Within HSE06@PBE, InAlP2 (P3m1) (biaxial ε_∥ = -0.5%, (0001) plane) is found to have a calculated smallest valence-to-conduction band gap at the same k-point of 2.048 eV. Experimentally, Al0.5In0.5P (alloy, F-43m) has a smallest direct gap of 2.61 eV (film, 6e+17 carriers per cm³, p-type cladding layer in laser structure, photoreflectance). NbMoCo10 (R-3) was studied in DFT (PBEsol), where its V/N equals 11.2 Å^3/atom. A free-standing 2D crystal of PbO (in-plane strain: +0.5%, biaxial) was studied in PW91, where its electron affinity equals 2.14 eV. hcp Fe was studied in DFT (PBEsol), where its V/N equals 9.8 Å^3/atom. Experiment gives Fe (Im-3m) a volume of 11.77 Å³/atom (300 K, diffraction). Within DFT (PBE), a free-standing 2D crystal of BiTaS2Se2 is found to have an electron work function of 5.62 eV. HfZr2TiO8 (Cm) (-2.4% strain applied along the [100] axis) was studied in r2SCAN meta-GGA, where its longest Ti–X distance (X = first-shell neighbor) equals 2.027 angstrom and its strain averaged over the two transverse directions equals 0.827 %. Within GFN1-xTB (tight binding), Ge3Si (R3m) (-1.5% biaxial strain in the (0001) plane) is found to have a lowest ω_opt(Γ) (< 0 if imaginary) of 56.03 cm^-1. Within DFT (PBE), delta′-NbN (P63/mmc) (started as NiAs type) is found to have a K_0 of 306 GPa. Experimentally, NbN (hexagonal epsilon, P63/mmc) has a bulk modulus of 373 GPa (ceramic, 300 K, ultrasonic measurements). Ru2RhCo (Pmm2) was studied in DFT (PBEsol), where its V/N equals 12.7 Å^3/atom. HfZrN2 (P4/mmm) (-2% strain applied along the [100] axis) was studied in DFT (PBEsol), where its electronic density of states near the Fermi level (within about 0.2 eV) equals 0.299 states/eV per atom, its mean magnitude of the group velocity on the Fermi surface equals 10.28 10⁵ m/s, its total energy per atom referenced to zero strain equals 5.294 meV atom⁻¹ and its uniaxial tensile stress (negative in compression) equals -7.473 GPa. Within DFT (PBE), PdRu3Ge4 (Pm) is found to have an electronic density of states near the Fermi level (within about 0.2 eV) of 0.505 states/eV per atom. Within DFT (PBE), TaNbAsP (Imm2) (+1% strain applied along the [100] axis) is found to have a total energy per atom referenced to zero strain of 1.108 meV atom⁻¹, a uniaxial tensile stress (negative in compression) of 2.231 GPa and a mean magnitude of the group velocity on the Fermi surface of 3.225 10⁵ m/s. Within DFT (PBE), CoSe (Cmcm) (+1% biaxial strain in the (001) plane) is found to have a V/N of 15.0 Å^3/atom. Experiment gives unstrained CoSe (P63/mmc) a volume of 15.12 Å³/atom (diffraction). Cd4HgTe5 (I-4) (biaxial ε_∥ = -1%, (001) plane) was studied in PET-OMAD-S+D3(BJ) (machine-learned potential), where its V/N equals 32.9 Å^3/atom. NaIO2Br2 (Cmcm) was studied in SevenNet-0 (machine-learned potential) (remark: doubtful: it relaxed to a cell whose proportions differ from the given one's by over 8%), where its lowest ω_opt(Γ) (< 0 if imaginary) equals 33.18 cm^-1. Al6P5As (P3m1) (at 3 GPa) was studied in PBEsol+D3, where its calculated energy band gap equals 1.06 eV. Ni4AuCuSn2 (R-3m) (biaxial ε_∥ = +1.5%, (0001) plane) was studied in DFT (PBEsol), where its electronic density of states near the Fermi level (within about 0.2 eV) equals 0.523 states/eV per atom, its total energy per atom referenced to zero strain equals 5.581 meV atom⁻¹ and its average in-plane normal stress (+ tensile, − compressive) equals 4.458 GPa. B2NP (P-6m2) (1 GPa) was studied in PBE+D3(BJ), where its relative volume change equals -3.621 %. Ni3Sb (Pmmn) was studied in LAK (remark: doubtful: it includes the strain energy of another functional's geometry), where its formation enthalpy equals -0.02 eV per atom. When Ni3Sb (Pmmn) is measured, the formation enthalpy is -75.3 kJ/mol (δ). β-cristobalite SiO2 (Fd-3m) (+3.6% strain along [001], no Poisson relaxation) was studied in r2SCAN meta-GGA, where its m_e* equals 0.58 m_0. Measurements on SiO2 (amorphous) find an electron mass of 0.5 m_e (film, tunnelling effective mass, thermally grown thin oxide, Fowler-Nordheim tunnelling). In4GaPAs4 (I-4m2) was studied in DFT (PBEsol), where its V/N equals 26.5 Å^3/atom. Within DFT (PBEsol), a free-standing 2D crystal of MnFeSSe (-2.4% in-plane uniaxial strain perpendicular to the shortest lattice vector) (remark: doubtful) is found to have an in-plane transverse strain of 0.425 %. hexagonal close-packed Ru was studied in DFT (PBE), where its lowest ω_opt(Γ) (< 0 if imaginary) equals 188.1 cm^-1. Within DFT (PBEsol), MgCd2ZnO4 (P3m1) (+2.4% biaxial strain in the (10-10) plane, other dimensions held) is found to have a total energy per atom referenced to zero strain of 11.59 meV atom⁻¹ and an average in-plane normal stress (+ tensile, − compressive) of 5.643 GPa. A free-standing 2D crystal of CrSe2 was studied in HSE06 hybrid DFT (remark: doubtful: this k-mesh is coarse for a metal), where its electron work function equals 6.52 eV. Tl2SbBi (P4/mmm) was studied in DFT-LDA (remark: doubtful), where its mean magnitude of the group velocity on the Fermi surface equals 6.157 10⁵ m/s. Within PBE+D3(BJ), CaHBr (P4/nmm) (+2% biaxial strain in the (001) plane, other dimensions held) is found to have a total energy per atom referenced to zero strain of 4.773 meV atom⁻¹ and an average in-plane normal stress (+ tensile, − compressive) of 1.924 GPa. Ba2LaNbO6 (C2/m) (biaxial ε_∥ = -1%, (001) plane) was studied in DFT (PBEsol), where its longest Ba–X distance (X = first-shell neighbor) equals 2.789 angstrom and its out-of-plane strain normal to (001) equals 1.038 %. InAl2N3 (P3m1) was studied in HSE06@PBE, where its calculated smallest valence-to-conduction band gap at the same k-point equals 1.660 eV. Ag2PtO2 (R-3m) was studied in DFT (PBE), where its average nearest-neighbor distance equals 2.384 angstrom, its unit cell dimension a equals 3.095 angstrom and its mean bond length between the Pt site and its 6 nearest neighbours equals 2.060 angstrom. Within PBE+SOC, Sc3GaO6 (R3) is found to have a calculated energy band gap of 4.36 eV. Within DFT (PBEsol), InGa5Al2P8 (Cm) is found to have a hole effective mass m_h* harmonically averaged over directions of 0.301 m_0.